Computed values

As measured, CuO (C2/c) has a volume of 10.13 Å³/atom (diffraction). Calculations on CuO (P42/mmc) with PBEsol+D3 yield a cell volume per atom of 10.6 Å^3/atom. With SevenNet-l3i5 (machine-learned potential), we obtain for MnMoN$_{2}$ (P$\bar{6}$m2, No. 187) (-1% (11$\bar{2}$0) biaxial strain) a cell volume per atom of 9.4 Å^3/atom. Calculations on Cr$_{2}$WMoN$_{4}$ (P3m1, No. 156) (P3m1-type order, 4% pairs of dissimilar atoms) with DFT (PBE) yield a cell volume per atom of 9.2 Å^3/atom. With LDA+U, we obtain for CdZnS$_{2}$ (P$\bar{4}$m2, No. 115) a cell volume per atom of 21.2 Å^3/atom. With MACE-MPA-0 (machine-learned potential), we obtain for TiTaCo$_{8}$Cu$_{2}$ (R3m, No. 160) ([0001] axis strained uniaxially by -2%) a cell volume per atom of 12.0 Å^3/atom. With MACE-MPA-0 (machine-learned potential), we obtain for Co$_{2}$NiSi$_{6}$ (P$\bar{3}$m1, No. 164) ([0001] axis strained uniaxially by +2.4%) a cell volume per atom of 13.2 Å^3/atom. Calculations on BaAg$_{2}$ZrTe$_{4}$ (Cmm2, No. 35) with PET-OMAD-S (machine-learned potential) yield a cell volume per atom of 33.0 Å^3/atom. Experimentally, Cu3Se2 (P-421m) has a volume of 17.54 Å³/atom (diffraction). Calculations on Cu$_{3}$Se$_{2}$ (P4mm, No. 99) with DFT (PBE) yield a cell volume per atom of 17.4 Å^3/atom. Calculations on HgCuAl$_{2}$O$_{4}$ (P$\bar{6}$m2, No. 187) with SevenNet-l3i5 (machine-learned potential) yield a cell volume per atom of 11.6 Å^3/atom. Experiment gives unstrained Ba2BiSbO6 (Fm-3m) a volume of 15.79 Å³/atom (diffraction). With r2SCAN meta-GGA, we obtain for cubic double perovskite Ba$_{2}$BiSbO$_{6}$ (-1.2% (001) biaxial strain) a cell volume per atom of 15.5 Å^3/atom. With DFT (PBE), we obtain for ZnSiSb$_{2}$ (P3m1, No. 156) a cell volume per atom of 28.6 Å^3/atom. Calculations on Cd2ZnTe3 (P3m1) with PET-OMat-S (machine-learned potential) yield a cell volume per atom of 34.1 Å^3/atom. Calculations on Mg$_{3}$ZnO$_{4}$ (R$\bar{3}$m, No. 166) (-0.75% (10$\bar{1}$0) biaxial strain) with PET-OMat-S+D3(BJ) (machine-learned potential) yield a cell volume per atom of 9.4 Å^3/atom. Calculations on RbKCl2 (P4/mmm) with DFT (PBE) yield a cell volume per atom of 35.2 Å^3/atom. With MACE-MPA-0 (machine-learned potential), we obtain for AuAl (R$\bar{3}$m, No. 166) a cell volume per atom of 17.5 Å^3/atom. Calculations on Cd$_{2}$Bi (P6/mmm, No. 191) with r2SCAN meta-GGA yield a cell volume per atom of 26.4 Å^3/atom.